DFT results

According to r²SCAN+D3(BJ)+SOC, C5H7I2N5 in Pnma has a mean atomic volume of 13.3 Å3/atom. According to r²SCAN+D3(BJ)-ATM, CdHfN2 in P3m1 has a mean atomic volume of 13.5 Å3/atom. At the PBEsol+DMFT level, FeIr4Al3 in P4/mmm shows a long-time d-shell moment in the paramagnet (maximum over sites) of 2.922 Bohr magnetons and a maximum instantaneous local moment of a d shell of 3.054 Bohr magnetons. According to PBEsol, Ti3Si in Pm-3n has a computed Eg of 0.00 eV. According to r2SCAN, MgMn4S4Te in I-4m2 has an enthalpy of formation of -1.05 eV atom⁻¹. At the EAM (force field) level, TaPd7 in I4/mmm (+1.5% biaxial strain in the (110) plane) shows a mean atomic volume of 15.4 Å3/atom. According to PBEsol, Pt5AgSi in P4/mmm has a computed Eg of 0.00 eV. According to SCAN+rVV10, Ti2BiAs in R-3m has an electronic density of states near the Fermi level (within about 0.2 eV) of 0.616 states/eV per atom and an average Fermi velocity of 2.762 10⁵ m/s. At the r2SCAN level, A15 V3Co (-2% biaxial strain in the (110) plane) shows a ρ of 7.327 g/cm^3, an avg. NN distance rNN of 2.350 angstrom, a minimum first-shell coordination distance d_min of V of 2.262 angstrom, a longest V–neighbour distance in the first coordination sphere of 2.844 angstrom and a perpendicular strain ε⊥ along the (110) normal of 1.653 %. According to rMS-RPBEl, CuGa2Te4 in P-42m has a mean atomic volume of 30.0 Å3/atom. At the optB88-vdW level, Sc2C in P-3m1 (at 16 GPa) shows an electronic density of states near the Fermi level (within about 0.2 eV) of 0.838 states/eV per atom and an average Fermi velocity of 1.971 10⁵ m/s. According to HSE06, Cu2CdGeTe4 in I-4 has a computed direct gap Eg,dir of 0.551 eV. At the PBEsol level, Sc4RuCo in P4/mmm (+1.5% biaxial strain in the (001) plane, other dimensions held) shows a computed Eg of 0.00 eV. At the r2SCAN level, Ag2CdSnS2Se2 in Ama2 shows an enthalpy of formation of -0.33 eV atom⁻¹. According to r2SCAN, Mg3HgZn4Te8 in P3m1 has a me* of 0.12 m₀. At the MACE-MPA-0 (machine-learned potential) level, Ti2Pd4Ni2B in I4/mmm shows a mean atomic volume of 13.5 Å3/atom. At the PET-OMat-S (machine-learned potential) level, D1a WNi4 shows a mean atomic volume of 11.7 Å3/atom. In the lab, it shows a volume of 11.67 Å³/atom (diffraction). According to HSE06, MgLa2CoC in P4/mmm (at 6 GPa) has a mean atomic volume of 20.3 Å3/atom. At the optB88-vdW level, TaTiCo3Cu in R3m (+1.6% uniaxial strain along [0001]) shows a computed Eg of 0.00 eV. According to r2SCAN, Mg8Pd2Ag4SnSi in C2/m (at 9 GPa) has a mean atomic volume of 16.2 Å3/atom. At the r2SCAN level, a 2D sheet of tin selenide (+6% biaxial strain in its plane) (remark: doubtful: it relaxed to a cell whose proportions differ from the given one's by over 8%) shows a frequency of the lowest Γ-point optical mode (negative values denote imaginary frequencies) of 54.71 cm⁻¹. According to PBEsol, V2Se3 in R-3c (remark: not the ground state; doubtful) has an enthalpy of formation of -0.70 eV atom⁻¹. At the r2SCAN level, Cs2RbTaS2Se2 in Fmm2 shows a computed Eg of 2.79 eV. At the rev-vdW-DF2 level, Ga3AlSe3S in P3m1 (at 3 GPa) shows an E_onset (α = 10 μm⁻¹) of 2.709 eV, an optical reflectance for 589 nm light of 29.60 %, a RI at 589 nm of 3.385, an imaginary part of the refractive index at 589 nm of 0.067, a RI at 193 nm of 1.987 and an imaginary part of the refractive index at 193 nm of 2.449.